Computed values

At the DFT-LDA level, manganese chromium selenide (Mn2CrSe6) (C2/m, No. 12) shows a calculated band gap of 0.00 eV.

According to r2SCAN+rVV10, Mo3S5Se (R3, No. 146) has a calculated band gap of 0.66 eV.

At the HSEsol level, CsRbAg2SSe (Amm2, No. 38) shows a calculated band gap of 2.54 eV.

At the HSE06 hybrid DFT level, strontium copper oxide (SrCuO2) (Cmcm, No. 63) (-2% uniaxial strain along [010]) (remark: doubtful) shows a calculated band gap of 0.42 eV. Experimentally, unstrained SrCuO2 (Cmcm) has a band gap of 1.42 eV (single crystal, 300 K, polarized absorption).

According to GW (G₀W₀@r2SCAN), Cd2Hg2ZnSe3S2 (Cm, No. 8) (+2% biaxial strain in the (100) plane, other dimensions held) has a calculated band gap of 0.78 eV.

At the HSE06 hybrid DFT level, PdAuIn4 (P4/mmm) shows a calculated band gap of 0.00 eV.

According to r2SCAN meta-GGA, Co3Pd2 (R-3m) (spins ferromagnetic) has a calculated band gap of 0.00 eV.

At the DFT-LDA level, intermetallic GdNb2Al4 (I4/mmm, No. 139) shows a calculated band gap of 0.00 eV.

At the HSE06+D3(BJ) level, C10H11NTe (P-1) (at 2 GPa) shows a calculated band gap of 3.52 eV.

At the HSE06 hybrid DFT level, intermetallic LiAl2 (Fm-3m, No. 225) shows a calculated band gap of 0.00 eV.

According to HSE06 hybrid DFT, Al2Ga3N3As2 (C2, No. 5) (+3% biaxial strain in the (001) plane) has a calculated band gap of 1.83 eV.

At the DFT (PBEsol) level, intermetallic MnFe3PtNi3 (Cm, No. 8) (+3.6% shear strain between [010] and [001]) (remark: not the ground state) shows a calculated band gap of 0.00 eV.